| formula | space group | theory | V/N [Å^3/atom] | experiment |
|---|---|---|---|---|
| Zr2TiS3Se3 | #146 | DFT-LDA | 21.1 | - |
| CaAgBi | #186 | hybrid DFT (HSE06) | 26.8 | - |
| SrPdMg | #187 | DFT (r2SCAN) | 27.0 | - |
| AlB2N3 | #115 | DFT (PBEsol) | 7.2 | - |
| TiF3 | #221 | DFT (PBEsol) | 14.8 | TiF3 (R-3c): volume = 14.53 Å³/atom (diffraction) |
| In3GaN4 | I-42m | PET-OMat-S (machine-learned potential) | 14.9 | - |
| Al4InNAs4 | #44 | hybrid DFT (HSE06) | 20.9 | - |
| Na3YP2O8 | #12 | SevenNet-0+D3(BJ) (machine-learned potential) | 12.4 | - |